Computed values

We ran r2SCANh on Ba4PbZr2PoO12 [R3] and found that its V/N is 15.4 Å^3/atom.

We ran r2SCAN on Dy6ReO12 [P21/c] and found that its V/N is 13.6 Å^3/atom.

In the lab, ScS (Fm-3m) shows a volume of 17.23 Å³/atom (diffraction). When scandium monosulfide [P63/mmc] is calculated with r2SCAN, the V/N is 18.0 Å^3/atom.

When Zn2GaPS2 [Cmc21] is calculated with r2SCAN, the V/N is 19.9 Å^3/atom.

We ran r2SCANh on Cd2SnSiP4 [I-4] and found that its V/N is 23.2 Å^3/atom.

When LiAl7 [P4/mmm] is calculated with r2SCAN, the V/N is 16.0 Å^3/atom.

When Sr4Ge3N2 [P21/m] is calculated with r2SCAN+rVV10, the V/N is 23.5 Å^3/atom.

When CdTiSiO5 [C2/c] is calculated with HSE06+D3, the V/N is 11.1 Å^3/atom.

When niobium iron antimonide half-Heusler is calculated with HSEsol, the V/N is 16.6 Å^3/atom.

When ZnBeS2 [Pmn21] is calculated with r2SCAN, the V/N is 16.9 Å^3/atom.

We ran r2SCAN+rVV10 on CaSn(OH)2S2 [P-3m1] and found that its V/N is 15.8 Å^3/atom.

When Ga2Se3 (Cc) is measured, the volume is 24.56 Å³/atom (diffraction). When gallium(III) selenide [I-42d] is calculated with HSE06, the V/N is 25.0 Å^3/atom.

We ran HSE06 on Ge3P5 [C2/m] and found that its V/N is 26.8 Å^3/atom.

We ran PBEsol on Y4GaS3 [R-3m] and found that its V/N is 21.4 Å^3/atom.

When CdZn3(CN2)4 [C2] is calculated with r2SCAN+rVV10, the V/N is 13.6 Å^3/atom.

When Sm3NbO7 [P21/c] is calculated with r2SCAN, the V/N is 14.7 Å^3/atom.

When Sc8N7 [P4332] is calculated with r2SCAN, the V/N is 12.2 Å^3/atom.

When Y4ZrRuRhN [C2] is calculated with r2SCAN, the V/N is 21.4 Å^3/atom.

When RbIrTaO6 [P4122] is calculated with r2SCAN, the V/N is 15.2 Å^3/atom.

Experimentally, TlBiS2 (R-3m) has a volume of 26.59 Å³/atom (295 K, diffraction). We ran optB86b-vdW on thallium bismuth sulfide [R-3m] and found that its V/N is 27.0 Å^3/atom.

We ran r2SCAN on Li3TaTe4 [P-43m] and found that its V/N is 36.6 Å^3/atom.

When WMoO6 [Pc] is calculated with r2SCAN, the V/N is 13.2 Å^3/atom.

We ran r2SCAN on CsAl(CN2)2 [Fdd2] (without spin polarization) and found that its V/N is 20.5 Å^3/atom.

When TeSe2 [P-3m1] is calculated with r2SCAN+rVV10, the V/N is 27.4 Å^3/atom.

We ran r2SCAN on GaAlGeSiAs2 [P3m1] and found that its V/N is 22.3 Å^3/atom.

When Ni2AsSe [P-6m2] is calculated with r2SCAN, the V/N is 14.7 Å^3/atom.

We ran r2SCAN+rVV10 on Mo2Tc [P42/mmc] and found that its V/N is 15.2 Å^3/atom.

We ran r2SCAN on Mg2Si2As3P [C2] and found that its V/N is 22.7 Å^3/atom.

We ran r2SCAN+rVV10 on ScBeSi [P63/mmc] and found that its V/N is 15.0 Å^3/atom.

We ran r2SCAN+U on AlV3O6F2 [C2/m] and found that its V/N is 10.5 Å^3/atom.

We ran HSE06+D3 on AgCuInGaTe4 [I-4] and found that its V/N is 29.1 Å^3/atom.

We ran r2SCAN on KCuS2 [P4/mbm] and found that its V/N is 22.9 Å^3/atom.